First-principles data

Crystal, Case, Functional, Result, expt.
tetragonal germanium oxide, -, DFT (PBEsol), calculated Eg 1.1 eV, "band gap = 4.68 eV (rutile, 10 K, optical absorption)"
zinc-blende magnesia, at the lattice parameters of ZnO, SevenNet-0 (machine-learned potential), arithmetic mean of the Voigt and Reuss shear moduli 45.77 GPa; Young's modulus (Voigt–Reuss–Hill average) 120.2 GPa; single-crystal elastic constant C11 137.3 GPa; single-crystal elastic constant C12 92.21 GPa; single-crystal elastic constant C44 73.26 GPa, "unstrained MgO (cubic, Fm-3m): Young's modulus = 320 GPa; unstrained MgO (rock salt, Fm-3m): shear modulus = 130 GPa (293 K)"